compound; space group; system; expt.; functional; remark; result
CaYSeS; R3m; (11-20) surface, 5.9 Å film; -; PBEsol; -; average DOS within approximately ±0.2 eV of the Fermi level 0.491 states/eV per atom
cubic ZnO2; -; point defect Nb(Zn), 1 in 8; ZnO2 (Pa-3): band gap 4.5 eV (nanostructure, optical measurement); HSE06; doubtful; calculated maximum bandgap in the neighbourhood of the Fermi energy 1.813 eV
WSSe; #187; point defect N(S), 1 in 8; -; MACE-MPA-0+D3(BJ) (machine-learned potential); -; substitutional energy 2.38 eV
A15 AuTa3; -; point defect Sc(Ta), 8.33% Sc; -; OFR2; -; average DOS within approximately ±0.4 eV of the Fermi level 0.967 states/eV per atom
Mo5Ir4Rh; P4/mmm; -; -; vdW-DF3-opt1; -; average DOS within approximately ±0.4 eV of the Fermi level 0.644 states/eV per atom
Ni6Pt4YLa; #71; -; -; PET-OMat-S (machine-learned potential); -; "transverse sound velocity vt of the polycrystalline aggregate 2.348 km/s; Debye temperature ΘD from the average sound velocity 310.7 K"
Fe2NiAs; I4/mmm; -; -; r2SCAN; -; "average DOS within approximately ±0.4 eV of the Fermi level 0.414 states/eV per atom; spin polarization ratio near the Fermi energy -17.16 %; maximum site-projected spin moment 2.888 μ_B"
NbFrF6; #148; -; -; PBEsol; -; E_form -3.17 eV per atom
ZrNb2Mo; P4/mmm; (110) surface, 9.1 Å film; -; HSE03; -; workfunction 4.29 eV
ordered Ta1.75Nb1.25Cr; #215; -; -; WC; -; average DOS within approximately ±0.4 eV of the Fermi level 1.246 states/eV per atom
(10-10)-oriented BiGaTe2 surface; #166; 7.6 Å film; -; MS2; doubtful: it includes the strain energy of another functional's geometry; γ_surf 0.40 J m-2
Hf2ZrSeS5; #8; -; -; rev-vdW-DF2; doubtful; me* 0.57 m_e